Calculated properties

1. In3P2Sb (space group P3m1): DFT-PBEsol (remark: without LO-TO splitting) top zone-centre optical mode 310 cm⁻¹; vs experimental value: In3P2Sb (alloy, F-43m): highest zone-centre phonon = 295 cm⁻¹ (film, room-temperature Raman scattering)
2. 2H-InAs, at 3 gigapascals: DFT-HSE06 computed energy band gap 0.49 eV; vs experimental value: InAs (wurtzite, P63mc): band gap = 0.48 eV (nanostructure, 10 K, polarized photocurrent spectroscopy)